[PET-OMAD-S (machine-learned potential)] clausthalite (PbSe), biaxial ε_∥ = -2.4%, (110) plane: volume per atom = 27.7 Å3/atom [experimental value: unstrained PbSe (Fm-3m): volume 28.45 Å³/atom (120 K, diffraction)]
[SCAN] hexagonal diamond Si in #194, biaxial ε_∥ = +2%, (11-20) plane: volume per atom = 20.7 Å3/atom [experimental value: unstrained Si (Fd-3m): volume 20.02 Å³/atom (298 K, diffraction)]